Simulation summary

| Formula | Symmetry | Case | Theory | Remark | net magnetization [μ_B/atom] | observed |
|---|---|---|---|---|---|---|
| La$_2$TiFeO$_6$ (lanthanum titanium iron oxide) | P4/mmm | - | PBEsol | - | 0.32 | - |
| VNbO$_4$ (vanadium niobium oxide) | Pc | - | PBE | - | 0.33 | - |
| CrFeCo$_4$Ge$_2$ (chromium iron cobalt germanide) | R$\bar{3}$m | - | PBE | - | 1.23 | - |
| LiMn2S4 | Fd-3m | - | PBE | - | 0.72 | - |
| Na$_3$Ba$_2$VO$_6$ (sodium barium vanadium oxide) | Fddd | - | r2SCAN | - | 0.00 | - |
| Co2Pt2PdNi | C2/m | -0.5% biaxial strain in the (001) plane | WC | - | 0.93 | - |
| MoNi$_2$Sn intermetallic | Fm$\bar{3}$m | (001) in-plane biaxial strain of +1.5% | LDA | - | 0.11 | - |
| MgFeO2 | R-3m | +3% uniaxial strain along [1-100], other dimensions held | optB86b-vdW | - | 1.00 | - |
| Na$_2$InMnF$_8$ (sodium indium manganese fluoride) | Cmcm | - | r2SCAN | - | 0.33 | - |
| KMnF3 | P4/mmm | on the lattice of KFeF3 | PBEsol | - | 0.00 | - |
| FeCoO2 | P4/mmm | - | PBE | not the ground state | 1.75 | - |
| FeCoNi intermetallic | Amm2 | (001) in-plane biaxial strain of +1.5% | PBEsol | - | 1.59 | unstrained Fe0.333Co0.333Ni0.333 (alloy, Fm-3m): saturation moment per atom 1.702 μB (5 K, SQUID magnetometry) |
| VHfZrNbO8 | I-4 | at 1.5 GPa | r2SCAN | - | 0.17 | - |
| MnFeF$_4$ (manganese iron fluoride) | Cmmm | - | LDA | - | 0.17 | - |
| manganese sulfide | R$\bar{3}$m | (0001) in-plane biaxial strain of -2.4% | PBE+U | - | 0.00 | - |
| Nb$_3$TiO$_8$ (niobium titanium oxide) | C2/m | (001) in-plane biaxial strain of -1.5% | PBE | doubtful | 0.02 | - |